DFT results

Calculations on a neutral H interstitial in ScMnFe2C [P4/mmm] (40-atom cell) with v2-sregTM yield a mean density of states in a window of roughly ±0.4 eV centred on EF of 0.486 states/eV per atom, a net spin magnetization integrated over the cell of 0.010 μB and a maximum local spin moment of 2.027 μB.

Calculations on Fe2AlB2 MAB phase with AM05 yield a mean density of states in a window of roughly ±0.4 eV centred on EF of 0.541 states/eV per atom, a spin polarization P close to the Fermi level of -7.32 % and a maximum local spin moment of 1.159 μB. In the lab, it shows an ordered moment of 1.4 μB (orthorhombic AlFe2B2 type, for Fe, neutron powder diffraction).